PBE gives a Sb substitutional on Ge (Sb_Ge) in SnGeO4 [Cmmm, #65] (1 of 4 replaced) an a-axis length of 6.645 angstrom, a length of lattice vector b of 6.730 angstrom, a lattice parameter c of 3.144 angstrom, an average distance from the dopant site to its 6 nearest neighbors of 2.058 angstrom and a relative variation of the volume per atom of 5.024 %.
PBEsol predicts that ZnGePAs [R3m, #160] has an a-axis length of 3.919 angstrom and a lattice parameter c of 19.10 angstrom.
PBE predicts that In2GaAlSb4 [Cm, #8] has an a-axis length of 15.05 angstrom, a length of lattice vector b of 4.540 angstrom, a lattice parameter c of 7.884 angstrom, a mass density of 5.089 g cm⁻³, an average nearest-neighbour interatomic distance of 2.739 angstrom and a lattice parameter β (conventional cell) of 99.95 °.
PBE gives P substituting for O in MgO [R-3m] (under -2.4% of biaxial strain in the (111) plane, 1 in 16) an a-axis length of 2.931 angstrom, a lattice parameter c of 7.696 angstrom, an average distance from the dopant site to its 6 nearest neighbors of 2.300 angstrom and a relative variation of the volume per atom of 3.798 %.
As measured, NbFeSb (F-43m) has a = 5.95 Å (half-Heusler, ceramic). PBEsol gives NbFeSb [F-43m] an a-axis length of 5.888 angstrom.
PBE predicts that PtAu [R-3m, #166] has an a-axis length of 2.848 angstrom, a lattice parameter c of 14.24 angstrom, a mass density of 19.53 g cm⁻³, an average nearest-neighbour interatomic distance of 2.848 angstrom and a minimum interatomic distance of 2.848 angstrom.
PBE+D3(BJ) gives a Sc substitutional on Mo (Sc_Mo) (site 3 of 3) in WMo3S7Te [P3m1, #156] (1 of 9 replaced) an a-axis length of 3.191 angstrom, a lattice parameter c of 24.77 angstrom, an average distance from the dopant site to its 6 nearest neighbors of 2.666 angstrom and a relative variation of the volume per atom of 0.736 %.
r2SCAN predicts that MgHf2N3I [P4/mmm] has an a-axis length of 3.169 angstrom, a lattice parameter c of 10.44 angstrom, a mass density of 8.712 g cm⁻³, an average nearest-neighbour interatomic distance of 2.275 angstrom and a mean nearest-neighbour (NN) distance of magnesium for a coordination number of 6 of 2.216 angstrom.
LDA predicts that Zn4Se3Te [P1, #1] has an a-axis length of 4.016 angstrom, a length of lattice vector b of 6.943 angstrom, a lattice parameter c of 7.725 angstrom, a mass density of 5.647 g cm⁻³, an average nearest-neighbour interatomic distance of 2.440 angstrom and a mean nearest-neighbour (NN) distance of zinc for a coordination number of 4 of 2.465 angstrom.
PBE predicts that Na3Cl2Br [P-6m2] has an a-axis length of 4.009 angstrom, a lattice parameter c of 10.64 angstrom, a mass density of 2.465 g cm⁻³, an average nearest-neighbour interatomic distance of 2.891 angstrom and a minimum interatomic distance of 2.867 angstrom.
PBE gives Al3GaSb2As2 [Fmm2, #42] an a-axis length of 8.455 angstrom, a length of lattice vector b of 8.473 angstrom and a lattice parameter c of 11.97 angstrom.
PBEsol gives a Zn substitutional on Al (Zn_Al) in YAl2N3 [Cmc2_1, #36] (with 8.33% zinc) an a-axis length of 10.17 angstrom, a length of lattice vector b of 5.761 angstrom, a lattice parameter c of 5.098 angstrom, an average distance from the dopant site to its 4 nearest neighbors of 2.016 angstrom and a relative variation of the volume per atom of 0.702 %.
PBEsol predicts that a Si substitutional on P (Si_P) (next to 3 Ga and 1 In) in InGa2P2As [P3m1, #156] (with 12.5% silicon) has an a-axis length of 3.997 angstrom, a lattice parameter c of 9.884 angstrom, an average distance from the dopant site to its 4 nearest neighbors of 2.439 angstrom and a relative variation of the volume per atom of 0.462 %.
rev-vdW-DF2 gives a Br substitutional on S (Br_S) (next to 3 Ge and 3 Sc) in Sc2Ge2S5 [P-3m1, #164] (1 of 20 replaced) an a-axis length of 3.770 angstrom, a lattice parameter c of 15.47 angstrom, an average distance from the dopant site to its 6 nearest neighbors of 2.935 angstrom and a relative variation of the volume per atom of 2.380 %.
In experiments on CeP (Fm-3m), a = 5.9 Å (NaCl type, structure type probable). PBEsol predicts that NaCl-type CeP has an a-axis length of 5.711 angstrom.
PBEsol predicts that Si3Ge2Sn [P3m1] has an a-axis length of 4.033 angstrom and a lattice parameter c of 9.878 angstrom.
PBEsol gives a Fe substitutional on Mn (Fe_Mn) in InMnH3 [R3m, #160] (with 25% iron) an a-axis length of 4.729 angstrom, a lattice parameter c of 6.150 angstrom, an average distance from the dopant site to its 6 nearest neighbors of 1.697 angstrom and a relative variation of the volume per atom of -0.518 %.
PBE+D3(BJ) predicts that P substituting for Te (next to 3 Mo) in WMoS2Te2 [P3m1] (1 in 8) has an a-axis length of 3.308 angstrom, a lattice parameter c of 12.63 angstrom, an average distance from the dopant site to its 3 nearest neighbors of 2.436 angstrom and a relative variation of the volume per atom of -1.862 %.
PBE predicts that ZrTi5N6 [C2/m, #12] has an a-axis length of 5.285 angstrom, a length of lattice vector b of 9.156 angstrom, a lattice parameter c of 5.285 angstrom, a mass density of 5.712 g cm⁻³, an average nearest-neighbour interatomic distance of 2.112 angstrom and a lattice parameter β (conventional cell) of 109.5 °.
r2SCAN predicts that an O substitutional on As (O_As) in TaNbAsP [Pc, #7] (with 25% oxygen) has an a-axis length of 4.737 angstrom, a length of lattice vector b of 4.709 angstrom, a lattice parameter c of 6.197 angstrom, an average distance from the dopant site to its 6 nearest neighbors of 2.453 angstrom and a relative variation of the volume per atom of -4.283 %.
PBEsol gives N substituting for O (site 1 of 3) in GeSi3O8 [Cmmm] (1 in 16) an a-axis length of 5.996 angstrom, a length of lattice vector b of 6.047 angstrom, a lattice parameter c of 5.495 angstrom, an average distance from the dopant site to its 3 nearest neighbors of 1.843 angstrom and a relative variation of the volume per atom of 0.810 %.
PBEsol gives an In substitutional on Sn (In_Sn) (12-fold site) in Remeika phase La3Co4Sn13 (1 of 26 replaced) an a-axis length of 9.547 angstrom, an average distance from the dopant site to its 12 nearest neighbors of 3.261 angstrom and a relative variation of the volume per atom of -0.025 %.
PBEsol gives NbWSi4 [Cmmm] an a-axis length of 4.566 angstrom, a length of lattice vector b of 7.987 angstrom, a lattice parameter c of 4.567 angstrom, a mass density of 7.759 g cm⁻³, an average nearest-neighbour interatomic distance of 2.642 angstrom and a minimum interatomic distance of 2.642 angstrom.
PBEsol gives SiSn [P6_3/mmc, #194] an a-axis length of 4.234 angstrom, a lattice parameter c of 13.79 angstrom, a mass density of 4.554 g cm⁻³, an average nearest-neighbour interatomic distance of 2.467 angstrom and a d_min (non-H atoms only) of 2.342 angstrom.